- Sc₂Pd₃Au₄ (C2/m, #12): r2SCAN atomic volume 16.9 A^3/atom
- Ba2Sr4Bi3O2 (I4/mmm), (100) surface, 7.6 Å film: PBEsol electron work function 2.95 eV
- Cs₂NaFeCl₆ double perovskite (110) surface (Fm3̄m, #225), 7.3 Å film: r2SCAN+rVV10 (remark: doubtful: it includes the strain energy of another functional's geometry) surface energy per unit area 0.31 J/m^2
- GeSc₂Te₄ (I4̄m2, #119): HSE06 calculated bandgap 0.77 eV
- CoPd2Al3 (P4/mmm), (101) surface, 11.1 Å film: r2SCAN surface energy per unit area 2.04 J/m^2
- BeZnGe₂As₄ (100) surface (I4̄2m, #121), 11.1 Å film: PBEsol surface energy per unit area 0.97 J/m^2
- LaZn₄Ga₂ (P2/m, #10): PBEsol electronic DOS in a window of about ±0.4 eV centered on the Fermi energy 0.314 states/eV per atom
- PtGaSi (F-43m): r2SCAN (remark: doubtful) electronic DOS in a window of about ±0.4 eV centered on the Fermi energy 0.372 states/eV per atom
- Hf₄ZnInN₂ (P6̄m2, #187): r2SCAN a 3.236 Å, lattice parameter c 14.21 Å
- C14 Laves phase ScTc2 (P63/mmc), Mg substituting for Sc, 1 in 12: LDA (remark: doubtful: it includes the strain energy of another functional's geometry) substitutional energy 1.01 eV
- Mg2ScTaO6 (R3), Ti substituting for Sc, 1 in 4: PBEsol total spin magnetic moment of the cell 1 Bohr magnetons, largest local spin magnetic moment μ_spin 0.570 Bohr magnetons
- TaW₆Al (P4/mmm, #123), zinc at the aluminum position (ZnAl), 1 in 4: r2SCAN+D3(BJ)-ATM substitutional energy 1.06 eV
- KPb₂C₂O₆F (P6₃/mmc, #194), atomically thin sheet, 1 layer: LDA calculated bandgap 3.26 eV; vs experiment: bulk KPb2C2O6F (P63/mmc): band gap 3.9 eV (UV-vis absorption edge)
- Ti₂NbMo₃ (010) surface (Amm2, #38), 8.7 Å film: r2SCAN+SOC electronic DOS in a window of about ±0.2 eV centered on the Fermi energy 1.219 states/eV per atom
- Fe₂CrCSn (P4/mmm, #123), neutral chromium-on-tin antisite defect (CrSn), 30-atom cell: r2SCAN (remark: doubtful) electronic DOS in a window of about ±0.4 eV centered on the Fermi energy 0.672 states/eV per atom, spin polarization ratio near the Fermi energy -24.89 %, total spin magnetic moment of the cell 36.42 Bohr magnetons, largest local spin magnetic moment μ_spin 3.663 Bohr magnetons
- NbW₂Mo (110) surface (Fm3̄m, #225), 6.7 Å film: HSEsol+SOC electron work function 4.87 eV
- BaAgSb, (100)-oriented film, about 7 Å thick (on the ordered crystal's own axes), with Cu for the outermost Ag: HSE06 (remark: doubtful: the cells may be in different spin or electronic states, so their differences needn't come from the stated change) electron work function 3.41 eV
- BaBi₃ (Pm3̄m, #221), silicon at the bismuth position (SiBi), 1 in 24: r2SCAN+SOC (remark: doubtful: the cell's symmetry or starting geometry may have kept it from a lower structure) substitutional energy 1.57 eV
- HfFeGe (P4/nmm, #129): mBEEF (remark: doubtful: the average over energy may be far from the value at the Fermi level itself, and can even change the other way) electronic DOS in a window of about ±0.4 eV centered on the Fermi energy 0.573 states/eV per atom
- ZrSn3S7Te (P3m1): r2SCAN+D3(BJ) a 3.710 Å, lattice parameter c 24.20 Å
- Heusler Co₂MnGa (Fm3̄m, #225), antimony at the manganese position (SbMn), 1 in 8: MACE-MPA-0 (machine-learned potential) substitutional energy 1.05 eV
- CdHgO₂ (Pmmn, #59): r2SCAN+rVV10 reflectance (589 nm) 26.63 %, index of refraction at 589 nm 2.864, imaginary part of the refractive index at 589 nm 0.826, index of refraction at 193 nm 1.795, imaginary part of the refractive index at 193 nm 1.075
- Y₃Au₂Ag₃ (P6̄2m, #189): PET-OMat-S (machine-learned potential) G_Hill 27.19 GPa, Young's modulus (Voigt–Reuss–Hill average) 72.50 GPa, C11 110.5 GPa, C12 54.47 GPa, C13 58.35 GPa, C33 91.83 GPa
- Pb₇S₃Se₄ (Cm, #8), arsenic at the sulfur position (AsS) (site 2 of 3), 1 in 9: PBEsol calculated energy separation between the highest filled and lowest empty states 0.000 eV
- Sc₃SiN (100) surface (P4/mbm, #127), 12.1 Å film: HSE06 calculated bandgap 0.00 eV
- ScTiCu₄In₂ (P4/mmm, #123), neutral missing indium atom (VIn) (site 1 of 2), 32-atom cell: LDA electronic DOS in a window of about ±0.4 eV centered on the Fermi energy 0.438 states/eV per atom
- HfZrCo₂Ni₂In₂ (P4̄m2, #115): LDA (remark: doubtful) ΔE_mix vs. F4̄3m HfCoNiIn and F4̄3m ZrCoNiIn 0.101 meV atom⁻¹
- AgAlO₂ (Pna2₁, #33): HSE06 enthalpy of formation -1.98 eV atom⁻¹
- MgZn3SSe3 (Cm), (010) surface, 10.0 Å film: MS1 ionisation energy 6.08 eV
- NdAl2Ge2 (P-3m1): PBEsol atomic volume 21.2 A^3/atom; vs experiment: volume 21.57 Å³/atom (diffraction)
- MgTi2Sn (P4/mmm), Pb substituting for Mg, 1 in 8: r2SCAN electronic DOS in a window of about ±0.4 eV centered on the Fermi energy 0.870 states/eV per atom
- TaNbVW (F-43m), (110) surface, 11.2 Å film: r2SCAN electron work function 4.74 eV